HfMo [P-6m2], on the lattice of HfV | LAK | density of states within about 0.2 eV of the Fermi level 1.120 states/eV per atom | mean Fermi velocity 3.857 10⁵ m/s
Ag2PbP2O7 [P-1] | DFT (PBEsol) | mean electron mass 1.39 electron masses
rhombohedral MgAl [R-3m, no. 166], uniaxially strained by +0.5% along [1-100] | PET-OMat-S (machine-learned potential) | energy relative to the unstrained cell 0.102 meV/atom | uniaxial stress, positive in tension 0.358 GPa
Cr3Si-type Mo3Pt | DFT (PBEsol) | density of states within about 0.2 eV of the Fermi level 1.064 states/eV per atom
monoclinic CoPtPd2Si4 [Pm, no. 6], uniaxially strained by -0.75% along [001] | WC | density of states within about 0.2 eV of the Fermi level 0.265 states/eV per atom
tetragonal Cs3ZnBr5 [I4/mcm, no. 140], -4.5% biaxial strain parallel to (001) | DFT (r2SCAN) | volume 37.8 Å³ per atom
tetragonal Ge3Si [P-4m2, no. 115] | DFT (PBEsol) | elastic constant C33 125.8 GPa | elastic constant C44 65.23 GPa | Poisson's ratio (Hill average) 0.210 | Vickers hardness (empirical estimate) 8.057 GPa | longitudinal speed of sound in a polycrystal 5.596 km/s | transverse speed of sound in a polycrystal 3.389 km/s
orthorhombic InAl2SbAs2 [Imm2, no. 44] | DFT (PBEsol) | mean electron mass 0.05 electron masses
hexagonal TaWS4 [P-6m2, no. 187] | DFT (LDA) | density of states within about 0.2 eV of the Fermi level 0.391 states/eV per atom | shear modulus (Hill average) 44.86 GPa | Young's modulus (Hill average) 110.9 GPa | elastic constant C11 239.2 GPa | elastic constant C12 68.57 GPa | elastic constant C13 11.52 GPa
monoclinic ZrSn2N4 [P2_1/m, no. 11], pressure: 5 GPa | DFT (PBEsol) | density 5.984 g/cm³ | mean distance to the nearest neighbour 2.035 Å | mean distance from the Zr site to its 4 nearest neighbours 2.071 Å
tetragonal CsO2 | DFT (PBEsol) | density of states within about 0.2 eV of the Fermi level 2.177 states/eV per atom | mean Fermi velocity 1.025 10⁵ m/s
perovskite-type RbNbO3 [Amm2], +2.4% uniaxial strain along [001] | rev-vdW-DF2 | volume 14.3 Å³ per atom [experiment: unstrained RbNbO3 (Amm2): volume 13.63 Å³/atom (300 K, diffraction)]
monoclinic HfPt3Si4 [Pm, no. 6], uniaxially strained by +1.6% along [100] | DFT (r2SCAN) | lattice constant a 5.755 Å | lattice constant b 3.617 Å | lattice constant c 6.191 Å | density 11.29 g/cm³ | mean distance to the nearest neighbour 2.470 Å | shortest distance from Si to its first shell of neighbours 2.416 Å
hexagonal Ti2PbC [P6_3/mmc, no. 194] | DFT (PBEsol) | lattice constant a 3.186 Å | lattice constant c 13.82 Å | density 8.611 g/cm³ | mean distance to the nearest neighbour 2.350 Å | shortest distance from Pb to its first shell of neighbours 3.005 Å | longest distance from Pb to its first shell of neighbours 3.186 Å [experiment: a = 3.201, c = 13.78 Å (powder), density 8.55 g/cm³ (theoretical density from lattice parameters)]
rhombohedral NbSi6C5Ge2 [R3m, no. 160] | GFN1-xTB (tight binding) | volume 14.9 Å³ per atom
cubic Nb4Co2B [Fd-3m, no. 227] | DFT (PBE) | largest spin moment on one atom 0.620 μB